Formula, Symmetry, System, Functional, Remark, Result, lab value
tetrarooseveltite (BiAsO4), -, -1% biaxial strain in the (110) plane, GGA-PBEsol, -, "energy relative to the unstrained cell 1.569 meV/atom; mean in-plane stress, positive in tension -1.982 GPa", -
InAl3N2As2, P3m1, -, HSE12s, -, elastic Debye temperature 413.7 K, -
B2NP, Pmn21, at 3 GPa, PBEsol+D3(BJ), doubtful: the gap is so narrow that the bands may be crossed or inverted, calculated band gap 0.09 eV, -
Mg2Mn2S3Se, R3m, -, LDA+U, not the ground state, magnetic moment 1.25 μB/atom, -
rhodium gallium sulfide (RhGaS), Pmn21, "+2% uniaxial strain along [010], other dimensions held", AM05, -, "energy relative to the unstrained cell 4.661 meV/atom; uniaxial stress, positive in tension 4.534 GPa", -
Ag2GaBS4, I-4, -, r²SCAN, -, formation energy -0.49 eV/atom, -
strontium cadmium mercury arsenide (Sr4CdHgAs4), Cm, +1% biaxial strain in the (001) plane, HSE06, -, calculated band gap 0.85 eV, -
thallium iridium telluride (TlIrTe2), P-3m1, on the lattice of KIrTe2, GGA-PBEsol, -, density of states within about 0.2 eV of the Fermi level 0.277 states/eV per atom; mean Fermi velocity 4.429 10⁵ m/s, -
tin boride (SnB), R3m, -, r²SCAN, -, "density of states within about 0.2 eV of the Fermi level 0.246 states/eV per atom; mean Fermi velocity 10.97 10⁵ m/s; Drude plasma energy (mean over directions) 7.290 eV; Drude plasma energy (in the basal plane) 8.316 eV; Drude plasma energy (along c) 4.596 eV; resistivity times mean free path, ρλ (mean over directions) 11.71 10⁻¹⁶ Ω m²", -
SrMgNI, P63mc, -, PET-OMAD-S (machine-learned potential), -, bulk modulus 57 GPa, -
rubidium lithium scandium arsenide (RbLi2ScAs2), P-3m1, -, GGA-PBEsol, -, formation energy -0.82 eV/atom, -
AlGaSSe2, R3m, -, OFR2, -, hole mass (harmonic mean over directions) 0.530 m_e, -
potassium zinc phosphide (KZn4P3), R-3m, -, r²SCAN, -, volume 19.9 Å³/atom, "volume = 20.19 Å³/atom (200 K, diffraction)"
Ta2GaC MAX phase, -, -1.2% uniaxial strain along [1-100], WC, -, calculated band gap 0.00 eV, -
TlInPBi, Cc, -, r²SCAN, -, mean distance from In to its 4 nearest neighbours 2.745 Å; mean distance from Tl to its 4 nearest neighbours 2.806 Å, -
cadmium selenide (CdSe), R3m, -, HSE06, without LO-TO splitting, highest zone-center phonon 198 cm-1, -
CdZnO2, Pmn21, -, PET-MAD-S 1.6 (machine-learned potential), -, mean lattice thermal conductivity at 300 K 9.038 W/(m K); mean lattice thermal conductivity at 300 K with a single isotope of each element 9.315 W/(m K), -
ordered Sc0.8Al0.2N, Immm, -, OFR2, doubtful, electron effective mass 0.27 m_e, -
Hf2Si3C4Ge, R3m, at 6 GPa, r²SCAN, doubtful: two programs disagree under PBEsol, lattice constant c 42.17 Å, -
intermetallic CoRuPd4Al6, I4/mmm, -, r²SCAN, -, formation energy -0.82 eV/atom, -
niobium phosphide (NbP4), C2/c, -, GGA-PBEsol, without LO-TO splitting, highest zone-center phonon 490 cm-1, -
calcium lanthanum tantalum oxide (Ca2LaTaO6), C2/m, +3.38% shear strain between [100] and [010], HSE06, -, calculated band gap 4.68 eV, -
AlGa2P2Sb, Cm, "+2% biaxial strain in the (100) plane, other dimensions held", LDA, -, "energy relative to the unstrained cell 9.956 meV/atom; mean in-plane stress, positive in tension 3.422 GPa", -
Be2Ge2P3Sb, C2, -, optB86b-vdW, -, calculated band gap 0.37 eV, -
InGa3AlSb5, R3m, -2% biaxial strain in the (0001) plane, PET-OMat-S (machine-learned potential), without LO-TO splitting, highest zone-center phonon 315 cm-1, -
palladium copper sulfide (PdCuS2), Pmna, -, r²SCAN, -, density 5.294 g/cm³; mean distance to the nearest neighbour 2.299 Å; lattice constant a 6.075 Å; lattice constant b 4.825 Å; lattice constant c 5.009 Å; mean distance from the Pd site to its 4 nearest neighbours 2.329 Å, -
barium iridium oxide (Ba2IrO4), I4/mmm, -1% biaxial strain in the (110) plane, HSE06, -, calculated band gap 0.00 eV, "Ba2IrO4 (I4/mmm): band gap = 0.11 eV (film, 295 K, optical absorption edge)"
intermetallic Ta4Au, I4/m, -, r²SCAN, -, lowest optical phonon at the zone centre (negative if imaginary) 98.77 cm⁻¹, -
tin carbide (Sn5C), P-6m2, -, PET-OMAD-S (machine-learned potential), -, volume 27.7 Å³/atom, -
CsKPdI3Cl, Pm, -, SevenNet-l3i5 (machine-learned potential), -, volume 45.1 Å³/atom, -
Mo, Im-3m, +0.8% biaxial strain in the (110) plane, PBEsol+DMFT, -, calculated band gap 0.00 eV, "unstrained Mo (Im-3m): band gap = 0 eV (a metal, no gap)"
titanium niobium tantalum nitride (Ti2NbTa3N6), R3, -, r²SCAN, -, density 10.77 g/cm³; mean distance to the nearest neighbour 2.179 Å; lattice constant a 5.055 Å; lattice constant c 17.04 Å; mean distance from the Ta site to its 6 nearest neighbours 2.201 Å, -